According to MS0, Al1 S3 Sc3 Se3 (No. 146) has a CBM effective mass of 0.92 m₀. According to SevenNet-0 (machine-learned potential), Ag1 Al15 Nb3 Ni2 (No. 8) has a cell volume per atom of 15.9 A^3/atom. At the HSE06 level, La2 Lu1 O9 Y3 (No. 156) ((10-10)-plane biaxial strain: -0.8%) shows a cell volume per atom of 14.2 A^3/atom. At the PBEsol level, Ag2 Cl1 I1 (No. 156) shows a cell parameter a of 4.387 Å, a length of lattice vector c of 7.061 Å, a theoretical density of 5.335 g/cm^3, an average nearest-neighbour interatomic distance of 2.617 Å, a shortest center-to-vertex distance in the Ag coordination polyhedron of 2.548 Å and a maximum distance from Ag to its first-shell neighbors of 2.777 Å. At the HSE06 level, TaMnPd6 (P4/mmm) (at 15 GPa) shows a magnetic moment of 0.58 μB per atom. According to r2SCAN, Ge2 Mn2 Np1 (No. 139) (remark: not the ground state) has a magnetic moment of 2.32 μB per atom. At the GW (G₀W₀@HSE06) level, Al2 Ru1 Ti1 (No. 216) ((111)-plane biaxial strain: +0.75%) shows a computed energy gap of 0.55 eV. According to HSE06+D3(BJ), C6H14As4O4Te2 (No. 2) (remark: doubtful: it includes the strain energy of another functional's geometry) has a ΔHf of -0.01 eV per atom. At the PET-OMat-S (machine-learned potential) level, Fe1 O6 Sr2 Ta1 (No. 123) shows a cell volume per atom of 13.0 A^3/atom. Measurements on Fe1 O6 Sr2 Ta1 (P21/c) find a volume of 12.57 Å³/atom (diffraction). According to AM05, V6WFe (Amm2) (+1% biaxial strain in the (001) plane, other dimensions held) has a density of states within about 0.2 eV of the Fermi energy of 1.094 states/eV per atom. At the HSE06 level, N2 Te1 U2 (No. 139) (+5.4% [100]/[001] shear strain) shows a magnetic moment of 0.80 μB per atom. According to OFR2, SrPt2Zn3 (Cmcm) (remark: doubtful: it includes the strain energy of another functional's geometry) has a ΔHf of -0.62 eV per atom.